PBE predicts that TbCd2 (space group P6/mmm) has a formation energy from the elements of -0.34 eV/atom.

r²SCAN+U predicts that KTiO2 (space group I-4) has a formation energy from the elements of -2.54 eV/atom.

HSE06 predicts that K2CoPdF6 (space group I4/m) has a formation energy from the elements of -2.37 eV/atom.

r²SCAN+rVV10 gives LiTlTe (space group P6_3/mmc) a formation energy from the elements of -0.69 eV/atom.

r2SCAN predicts that Tc3P (space group I-4) has a formation energy from the elements of -0.38 eV/atom.

r2SCAN predicts that ScMnAl (space group Imma) has a formation energy from the elements of -0.40 eV/atom.

r²SCAN+U gives Rb3Fe4Cl12 (space group R-3) a formation energy from the elements of -1.49 eV/atom.

PBE predicts that NaSr4B3N6 (space group Im-3m) has a formation energy from the elements of -1.05 eV/atom.

r²SCAN+D4 predicts that CH5PO (space group P2_1/m) has a formation energy from the elements of -0.48 eV/atom.

r2SCAN predicts that Ti3InN (space group Pm-3m) has a formation energy from the elements of -0.98 eV/atom.

r2SCAN gives KCr3SeS4 (space group C2/m) a formation energy from the elements of -1.11 eV/atom.

PBE+U predicts that Cd2MnUO6 (space group C2/c) has a formation energy from the elements of -2.32 eV/atom.

r2SCAN gives BaMg(OH)4 (space group P4/nmm) a formation energy from the elements of -1.73 eV/atom.

r²SCAN+rVV10 gives ThI2Br2 (space group I-4) a formation energy from the elements of -1.66 eV/atom.

r2SCAN gives ZrNi3 (space group P6_3/mmc) a formation energy from the elements of -0.44 eV/atom.

PBE gives SrNd2Te4 (space group I-42d) a formation energy from the elements of -1.52 eV/atom.

PBE predicts that Ni2In-type Mg2Si has a formation energy from the elements of 0.00 eV/atom. Measurements on Mg2Si (Fm-3m) find a formation enthalpy of -67 kJ/mol.

r2SCAN predicts that LaCu2Si2 (space group I4/mmm) has a formation energy from the elements of -0.61 eV/atom.

PBE predicts that Pa3UN6 (space group P3m1) has a formation energy from the elements of -1.56 eV/atom.

r2SCAN predicts that KVF6 (space group Fm-3m) has a formation energy from the elements of -3.06 eV/atom.

r2SCAN predicts that sudburyite (PdSb) (space group P6_3/mmc) has a formation energy from the elements of -0.43 eV/atom.

r2SCAN predicts that Ni2CdB (space group C2/m) has a formation energy from the elements of -0.14 eV/atom.

r²SCAN+rVV10 gives P8Cl (space group C2/m) a formation energy from the elements of -0.10 eV/atom.

r2SCAN predicts that LiCu(BF4)F2 (space group C2/m) has a formation energy from the elements of -2.68 eV/atom.